DFT results

Compound; Space group; Theory; Energy of formation [eV per atom]; measured
MnPt; P4/mmm; r2SCAN meta-GGA; -0.8; -
CsYCdSe3; Cmcm; r2SCAN+D4; -1.6; -
Bi₂Br₉Cs₃; P3̄m1, no. 164; rev-vdW-DF2; -1.3; -
orthorhombic BaBr₂; -; revPBE; -2.2; formation enthalpy = -758 kJ/mol (298 K)
B33 ZrNi; Cmcm; MACE-MPA-0 (a learned potential that was trained on PBE), at its own relaxed structure and not DFT's; -0.5; formation enthalpy = -97.1 kJ/mol, or -0.503 eV/atom (powder, calorimetry)
CaC2-type C₂Ce; -; BLYP; -0.3; formation enthalpy = -97.1 kJ/mol (tetragonal, 298 K)
Ba2BiFeS5; Pnma; r2SCAN0; -1.6; -
gamma-CuI; -; OFR2; -0.1; formation enthalpy = -67.8 kJ/mol, or -0.351 eV/atom (marshite, 298 K)
orthorhombic Se₂Si; Ibam, no. 72; r2SCAN0; -0.6; formation enthalpy = -180 kJ/mol (298 K, thermochemical tables)
NbSe₃; P2₁/m, no. 11; r2SCAN meta-GGA; -0.8; -
orthorhombic H₂Sr; -; vdW-DF3-opt2; -0.7; formation enthalpy = -177 kJ/mol (α, PbCl2 type, 298 K)
BiCsGeS₄; P2₁/c, no. 14; revPBE; -0.6; -
monoclinic GeP; C2/m, no. 12; r2SCAN-L; 0.0; formation enthalpy = -21 kJ/mol (298.15 K)
rock salt NY; Fm3̄m, no. 225; vdW-DF3-opt2; -2.0; formation enthalpy = -299.2 kJ/mol, or -1.551 eV/atom (cubic, 298 K)
CsCl-type CdTm; -; r2SCAN0; -0.4; -
farringtonite Mg3(PO4)2; P21/c; DFT (PBE); -2.6; formation enthalpy = -3745.1 kJ/mol (farringtonite, 298.15 K)